silver gallium telluride (AgGaTe2) (space group I-42d, no. 122) by HSE06 → computed band gap 1.23 eV [measured: band gap = 1.32 eV]
ScNiAl (space group Pnma) by r2SCAN → net moment 0.00 μB per atom
SmTiGe (space group P4/nmm, no. 129) by r2SCAN → energy of formation -0.78 eV per atom
AgZn19Ge20N40 (space group P1, no. 1) by r2SCAN → volume 11.4 Å³ per atom
La4AlN3 (space group P6_3/mmc, no. 194) by r2SCAN → shear modulus 36 GPa, Young's modulus 95 GPa
Ca2GeSe4 (space group Pnma), (100) surface, against: water by HSE06, as a correction to r2SCAN+rVV10 (remark: about 0.6 eV less on a face of like energy) → ionisation energy by HSE06 6.95 eV, electron affinity by HSE06 4.18 eV
AuTaO3 (space group C2/m, no. 12) by r2SCAN → net moment 0.00 μB per atom
TaNbC2 (space group P6_3/mmc, no. 194), NM calculation by r2SCAN → computed band gap 0.00 eV